Calculated properties

At the DFT (r2SCAN) level, Ga5PAs3Sb [Imm2] shows a volume per atom of 23.4 Å3/atom.

According to hybrid DFT (HSE06), La2Pb2S3OCl2 [Pm] has a volume per atom of 31.0 Å3/atom.

According to DFT-LDA, Zr2S [P-3m1] has a volume per atom of 19.2 Å3/atom.

Experiment gives WSe2 (P63/mmc) a volume of 20.26 Å³/atom (diffraction). According to PET-OMAD-S+D3(BJ) (machine-learned potential), 2H-tungsten(IV) selenide has a volume per atom of 18.8 Å3/atom.

At the DFT (PBEsol) level, MnCo2Pb [Fm-3m] shows a volume per atom of 13.5 Å3/atom.

At the DFT (r2SCAN) level, ScAg2GaS4 [I-4] shows a volume per atom of 22.9 Å3/atom.

At the DFT (PBEsol) level, Y2LuAlO [P4/mmm] (at 15 GPa) shows a volume per atom of 17.6 Å3/atom.

According to hybrid DFT (HSE06), AgGaSe2O8 [C2/m] has a volume per atom of 14.2 Å3/atom.